First-principles data

When Ga$_3$AlPAs$_3$ (No. 25) (+1.5% biaxial strain in (001), no Poisson relaxation) is calculated with DFT (LDA), the strain energy is 5.258 meV atom⁻¹ and the average in-plane stress (tensile positive) is 2.539 GPa.
We ran DFT-PBEsol on Ta2MoCN2 (Pm) (remark: without LO-TO splitting) and found that its highest Γ-point phonon frequency is 742 cm^-1.
We ran DFT (LDA) on Ta$_4$ZrVN$_6$ (No. 174) (lattice parameters set to Ta$_4$NbVN$_6$ values) and found that its mean density of states in a window of roughly ±0.4 eV centred on E$_F$ is 0.161 states/eV per atom.
We ran DFT-PBEsol on CaWO$_3$ (No. 167) (remark: without LO-TO splitting) and found that its highest Γ-point phonon frequency is 701 cm^-1.
When Sn$_3$Ge$_5$ (No. 115) (biaxially strained by -1.5% in the (110) plane) is calculated with HISS (remark: doubtful), the calculated direct gap E$_g$,dir is 0.369 eV.
When LaGaIn$_2$O$_6$ (No. 148) is calculated with QSGW, the calculated energy band gap is 5.27 eV.
When Ca$_3$In$_2$O$_6$ (No. 139) is calculated with hybrid DFT (HSE06), the calculated energy band gap is 2.37 eV.
When NiCu$_4$ (No. 87) is calculated with r2SCAN+rVV10, the volume is 11.0 Å^3/atom.
When Pb$_2$Sb$_2$O$_4$BrCl (No. 38) is calculated with DFT-PBEsol, the static relative permittivity is 27.3.
In the lab, PdSe2 (Pbca) at ambient pressure shows a volume of 21.20 Å³/atom (diffraction). When 1T-PdSe$_2$ (No. 164) (at 10 GPa) is calculated with PET-MAD-S 1.6 (machine-learned potential), the volume is 17.9 Å^3/atom.
When MoAlC (No. 129) is calculated with DFT-PBEsol, the volume is 12.5 Å^3/atom.
We ran LDA+U on LiMn$_3$S$_4$F$_2$ (No. 164) and found that its magnetic moment per atom is 1.20 μB/atom.